Experimentally, HfSe3 (P21/m) has a = 5.379 Å (295 K, powder X-ray diffraction, on the paper's own axes).
Q: What does HSE06+D3 give for hafnium triselenide (P2₁/m) (under uniaxial strain of +1% in the [100] direction)?
A: The unit-cell edge length a is 5.421 Å, the cell parameter along the b axis is 3.705 Å, the c is 9.593 Å, the volumetric mass density is 7.219 g/cm3, the avg. NN distance rNN is 2.518 Å and the shortest bond length from Se to its first coordination sphere is 2.343 Å.

Task: estimate the r2SCAN result for Fe₅Ga (Cmmm).
Answer: E_form -0.07 eV per atom

Q: What does PET-OMat-S (machine-learned potential) give for Cs₂Cu₂HfSe₄ (C222)?
A: The softest optical mode frequency at q = 0 (negative if unstable) is 45.08 1/cm.

Task: estimate the HSE06 result for NaAu3HfTe4 (P-43m) (+3.6% biaxial strain in the (001) plane, other dimensions held).
Answer: theoretical electronic band gap 1.07 eV

Q: What does LDA give for CoNiB₂ (Pmc2₁)?
A: The density of electronic states g(E) within roughly 0.2 eV on either side of the Fermi level is 0.590 states/eV per atom.

Measurements on unstrained MoP2 (orthorhombic Cmc21) find a band gap of 0 eV (metallic, no gap).
Task: estimate the r2SCAN+D3(BJ) result for molybdenum diphosphide (Cmc2₁) (under uniaxial strain of +1.5% in the [100] direction).
Answer: theoretical electronic band gap 0.00 eV

Task: estimate the PBEsol result for Ti₃Ni₄Ge₂Si₂ (Immm) ((001) in-plane biaxial strain of +1%).
Answer: mean atomic volume 13.3 A^3/atom

Q: What does MACE-MPA-0 (machine-learned potential) give for MoIr₃Co₂ (C2/m)?
A: The softest optical mode frequency at q = 0 (negative if unstable) is 76.39 1/cm.